Calculated properties

Task: estimate the HSE06 hybrid DFT result for stibiotantalite (TaSbO<sub>4</sub>).
Answer: average volume per atom 13.7 Å³ per atom
As measured, TaSbO4 (Pnna) has a volume of 13.37 Å³/atom (diffraction).

Q: What does Boltzmann equation in r²SCAN, with Si's mass set to 195.1 give for rhombohedral magnesium silicofluoride (MgSiF<sub>6</sub>) (R-3, rhombohedral) (temperature: 300, mass of: Si, mass: 195.1)?
A: The directionally averaged κ<sub>L</sub> at 300 K from the r2SCAN phonon BTE with one element's mass altered is 8.74 W/m-K, the phonon thermal conductivity κ<sub>ph</sub> in the highest-κ direction at 300 K, from the Boltzmann equation with r2SCAN and a modified mass for one element is 10.08 W/m-K, the lowest directional κ<sub>L</sub> at 300 K (r2SCAN, phonon BTE, mass of one element altered) is 8.07 W/m-K, the κ<sub>lat</sub> anisotropy ratio (max/min) at 300 K from the r2SCAN phonon BTE with mass substitution on a single element is 1.25, the direction-averaged κ<sub>L</sub> at 300 K without isotope scattering (r2SCAN phonon BTE, modified atomic mass for one element) is 8.87 W/m-K and the mean fractional linewidth ⟨Γ/ω⟩ at T = 300 K from the phonon BTE (r2SCAN, one element assigned a different mass) is 1.89 %.